Calculated properties

[HSE06 hybrid DFT] AcF6Ga (No. 166), 4 GPa: lattice parameter a = 7.071 Å, c lattice constant = 6.892 Å, mass density = 6.857 g/cm³, mean nearest-neighbor separation = 1.967 Å, min. Ga–1NN distance = 1.874 Å, largest Ga–ligand distance in the first coordination shell = 1.874 Å
[HSE06 hybrid DFT] Ge3Si7 (R3m): lattice parameter a = 3.894 Å, c lattice constant = 47.67 Å, mass density = 3.298 g/cm³, mean nearest-neighbor separation = 2.366 Å, min. Si–1NN distance = 2.347 Å, largest Si–ligand distance in the first coordination shell = 2.407 Å
[DFT (PBEsol)] F2HTl (No. 166): lattice parameter a = 4.250 Å, c lattice constant = 14.77 Å, mass density = 5.247 g/cm³, mean nearest-neighbor separation = 1.555 Å, avg. distance from Tl to its 6 NNs = 2.785 Å
[r2SCAN meta-GGA] CaMg2NSb (No. 123): lattice parameter a = 4.389 Å, c lattice constant = 4.828 Å, mass density = 4.008 g/cm³, mean nearest-neighbor separation = 2.420 Å
[r2SCAN meta-GGA] Al2AsGa2Sb3 (No. 156), (11-20) in-plane biaxial strain of -2%: lattice parameter a = 4.212 Å, c lattice constant = 13.79 Å, mass density = 4.885 g/cm³, mean nearest-neighbor separation = 2.557 Å, min. Al–1NN distance = 2.607 Å, largest Al–ligand distance in the first coordination shell = 2.639 Å
[HSE06 hybrid DFT] AsCdP3Sn2Zn (No. 1), (001) in-plane biaxial strain of -1%: lattice parameter a = 5.778 Å, cell parameter along the b axis = 5.798 Å, c lattice constant = 7.134 Å, mass density = 4.933 g/cm³, mean nearest-neighbor separation = 2.460 Å, min. Cd–1NN distance = 2.551 Å
[r2SCAN meta-GGA] AlInLaY (No. 44): lattice parameter a = 5.349 Å, cell parameter along the b axis = 5.350 Å, c lattice constant = 7.612 Å, mass density = 5.635 g/cm³, mean nearest-neighbor separation = 3.281 Å, avg. distance from In to its 8 NNs = 3.283 Å
[r2SCAN meta-GGA] chalcopyrite BCuS2: lattice parameter a = 4.987 Å, c lattice constant = 9.043 Å, mass density = 4.089 g/cm³, mean nearest-neighbor separation = 2.027 Å [expt.: a = 5.044, c = 8.947 Å (powder X-ray diffraction)]
[r2SCAN meta-GGA] CuSc4Zr (No. 123): lattice parameter a = 3.206 Å, c lattice constant = 12.92 Å, mass density = 4.184 g/cm³, mean nearest-neighbor separation = 2.993 Å
[DFT (PBEsol)] IrMn (No. 51): lattice parameter a = 4.150 Å, cell parameter along the b axis = 2.657 Å, c lattice constant = 4.509 Å, mass density = 16.51 g/cm³, mean nearest-neighbor separation = 2.555 Å
[r2SCAN meta-GGA] Ag4Rh (No. 87), [001] axis strained uniaxially by -2.4%: lattice parameter a = 6.429 Å, c lattice constant = 3.972 Å, mass density = 10.81 g/cm³, mean nearest-neighbor separation = 2.824 Å, min. Rh–1NN distance = 2.833 Å, largest Rh–ligand distance in the first coordination shell = 2.874 Å
[HSE06 hybrid DFT] Cd3Se3TeZn (No. 6), (010) in-plane biaxial strain of -2.4%: lattice parameter a = 6.922 Å, cell parameter along the b axis = 4.459 Å, c lattice constant = 7.335 Å, mass density = 5.628 g/cm³, mean nearest-neighbor separation = 2.568 Å, min. Cd–1NN distance = 2.634 Å
[HSE06 hybrid DFT] Pb4SSe2Te (No. 160), 3 GPa: lattice parameter a = 4.310 Å, c lattice constant = 42.22 Å, mass density = 8.411 g/cm³, mean nearest-neighbor separation = 3.020 Å, min. S–1NN distance = 2.957 Å, largest S–ligand distance in the first coordination shell = 2.962 Å
[r2SCAN meta-GGA] corundum-type gallium(III) oxide, [1-100] axis strained uniaxially by +3%: lattice parameter a = 5.082 Å, c lattice constant = 13.37 Å, mass density = 6.382 g/cm³, mean nearest-neighbor separation = 1.919 Å, min. Ga–1NN distance = 1.911 Å, largest Ga–ligand distance in the first coordination shell = 2.128 Å [expt.: unstrained Ga2O3 (α (corundum type), R-3c): a = 4.979, c = 13.429 Å (297 K, X-ray diffraction); unstrained Ga2O3 (α, R-3c): density = 6.44 g/cm³ (X-ray density)]
[r2SCAN+rVV10] Pd2GeO6 (C2/m): lattice parameter a = 12.23 Å, cell parameter along the b axis = 2.971 Å, c lattice constant = 5.565 Å, mass density = 6.307 g/cm³, mean nearest-neighbor separation = 1.951 Å, lattice angle β of the conventional cell = 96.67 °
[r2SCAN meta-GGA] calcium metavanadate (No. 12), [001] axis strained uniaxially by -1% (remark: doubtful: two programs disagree under PBEsol): lattice parameter a = 10.16 Å, mass density = 3.111 g/cm³ [expt.: CaV2O6 (C2/m): a = 10.049, b = 3.671, c = 7.033 Å (powder XRD, on the paper's own axes)]
[r2SCAN meta-GGA] D03 Fe3Ga: lattice parameter a = 5.794 Å, mass density = 8.102 g/cm³, mean nearest-neighbor separation = 2.509 Å, min. Ga–1NN distance = 2.509 Å, largest Ga–ligand distance in the first coordination shell = 2.509 Å [expt.: a = 5.812 Å]
[r2SCAN meta-GGA] CuLa2Pt (No. 38), (100) in-plane biaxial strain of -1.2%: lattice parameter a = 4.628 Å, cell parameter along the b axis = 3.970 Å, c lattice constant = 10.91 Å, mass density = 8.884 g/cm³, mean nearest-neighbor separation = 2.953 Å, min. Cu–1NN distance = 2.854 Å
[r2SCAN meta-GGA] AuZnZr2 (No. 65): lattice parameter a = 5.787 Å, cell parameter along the b axis = 8.099 Å, c lattice constant = 3.246 Å, mass density = 9.709 g/cm³, mean nearest-neighbor separation = 2.893 Å
[r2SCAN meta-GGA] C40 tungsten disilicide, [1-100] axis strained uniaxially by +1%: lattice parameter a = 4.613 Å, c lattice constant = 6.588 Å, mass density = 9.899 g/cm³, mean nearest-neighbor separation = 2.558 Å, min. Si–1NN distance = 2.552 Å, largest Si–ligand distance in the first coordination shell = 2.698 Å [expt.: unstrained WSi2 (CrSi2 type (C40), P6222): density = 10.12 g/cm³ (X-ray density); unstrained WSi2 (CrSi2 type, hexagonal, P6222): a = 4.614, c = 6.414 Å (300 K)]
[r2SCAN meta-GGA] MgSc2SnO6 (R3), at 8 GPa: lattice parameter a = 5.233 Å, c lattice constant = 13.93 Å, mass density = 4.962 g/cm³, mean nearest-neighbor separation = 2.021 Å, min. O–1NN distance = 2.014 Å, largest O–ligand distance in the first coordination shell = 2.191 Å
[r2SCAN meta-GGA] Ag2AlTi (No. 225): lattice parameter a = 6.405 Å, mass density = 7.345 g/cm³, mean nearest-neighbor separation = 2.773 Å
[r2SCAN meta-GGA] CoPSe (P213): lattice parameter a = 5.583 Å, mass density = 6.446 g/cm³, mean nearest-neighbor separation = 2.281 Å, avg. distance from Se to its 4 NNs = 2.363 Å [expt.: CoPSe (pyrite-type derivative, Pa-3): density = 6.29 g/cm³ (298 K, high-pressure modification, X-ray density)]
[r2SCAN meta-GGA] SrBi2O6 (P-31m): lattice parameter a = 5.571 Å, c lattice constant = 5.366 Å, mass density = 6.925 g/cm³, mean nearest-neighbor separation = 2.163 Å [expt.: a = 5.541, c = 5.34 Å (diffraction)]